According to AFQMC, under hydrostatic pressure, α-GeTe (No. 160) (structure relaxed with r2SCAN+rVV10) (remark: in a supercell of 8 atoms, carried to the infinite crystal by the RPA) has a K0 of 35 GPa. In the lab, it shows a bulk modulus of 35 GPa (synchrotron powder XRD in a diamond anvil cell).